formula & space group & system & theory & remark & result & expt. \\
\hline
SiC (carborundum) & P3m1 & shear strain of +2.25% between the [11-20] and [0001] directions & HSE06+BSE & - & median optical transition energy 7.230 eV & - \\
SrCF & C2/m & - & HSEsol & - & CBM effective mass 0.80 m0 & - \\
VNO2F6 & Cmmm & - & PET-OMAD-S+D3(BJ) (machine-learned potential) & - & volume per atom 13 Å³/atom & - \\
ordered Al0.25Ga0.75N & Pmm2 & - & PBEsol & - & incompressibility 192 GPa & - \\
HfTiRh6 & P4/mmm & -1.2% biaxial strain in the (001) plane & r2SCAN & - & DOS within ~0.2 eV of E_F 0.843 states/eV per atom; E_strain 5.045 meV atom⁻¹; half-trace of the in-plane stress tensor (compression negative) -4.629 GPa & - \\
InSb (indium monoantimonide) & Cmcm & - & PET-MAD-S 1.6 (machine-learned potential) & - & volume per atom 29 Å³/atom & InSb (F-43m): volume 34.12 Å³/atom (diffraction) \\
YNiSn2 & Cmcm & at the lattice parameters of YNiGe2 & r2SCAN & - & average nearest-neighbor distance 2.479 Å; average distance from the Sn site to its first coordination shell 2.401 Å & - \\
Zn5Cu & P4/mmm & - & HSE06 & - & DOS within ~0.2 eV of E_F 0.255 states/eV per atom & - \\
C24H56BiI9N4 & P-1 & uniaxially strained by +1.5% along [010] & HISS & - & CBM effective mass 4.50 m0 & - \\
ScPt2Hg & P4/mmm & - & PBEsol & doubtful: two programs disagree under PBEsol & index of refraction at 193 nm 1.011 & - \\
C32H16O6 & P21/c & at 2 GPa & M06-SX & - & computed bandgap 1.7 eV & - \\
Zr2Ti4GeAs2 & Amm2 & +3% biaxial strain in the (001) plane, other dimensions held & HLE17 & - & DOS within ~0.2 eV of E_F 0.592 states/eV per atom & - \\
Rb2NiBrCl2I & Amm2 & at the lattice parameters of Rb2PdBrCl2I & r2SCAN & doubtful & CBM effective mass 1.13 m0 & - \\
In3B3As4Sb2 & P3m1 & - & PBEsol & - & DOS within ~0.4 eV of E_F 0.245 states/eV per atom & - \\
SnMoSSe3 & Pm & - & r2SCAN-L & - & DOS within ~0.2 eV of E_F 0.365 states/eV per atom & - \\
ScRhPtSn & I-4m2 & +1.5% equibiaxial strain in (110) & PET-OMAD-S (machine-learned potential) & - & E_strain 6.474 meV atom⁻¹; half-trace of the in-plane stress tensor (compression negative) 4.149 GPa & - \\